r2SCAN+rVV10 gives SrAuSi3 (space group I4mm) a cohesion energy of 4.43 eV per atom. PBEsol predicts that cubic ThO₂ has a volume per atom of 14.3 A^3/atom. In the lab, it shows a volume of 14.57 Å³/atom (diffraction). r2SCAN gives Na3MoO4Cl (space group P4/nmm) a cohesion energy of 4.60 eV per atom. r2SCAN+rVV10, corrected for spin-orbit coupling predicts that WCl6 (space group R-3) has a ΔHf of -1.11 eV per atom. In the lab, WCl6 (R-3) shows a formation enthalpy of -602.5 kJ/mol (298 K). PBE+D3 predicts that B1 KF has a C33 of 70.5 GPa, a C44 of 12.9 GPa and a C66 of 12.9 GPa. Measurements on it find a C44 of 12.5 GPa (single crystal, 300 K). LDA gives orthorhombic Sb₂S₃ a G (polycrystalline average) of 20.8 GPa, an isotropic Young's modulus of 52.7 GPa, an isotropic Poisson ratio ν of 0.268, a C11 of 45.3 GPa, a C12 of 22.4 GPa and a C13 of 18.7 GPa. r2SCAN gives B2 TiRu (space group Pm-3m) a cohesion energy of 6.32 eV per atom. HISS gives KGaSnSe₄ (space group I222, #23) (at the r2SCAN+rVV10 geometry) a calculated Eg (direct) of 3.02 eV. Experiment gives KGaSnSe4 (γ, cubic, Pa-3) a band gap of 2.1 eV.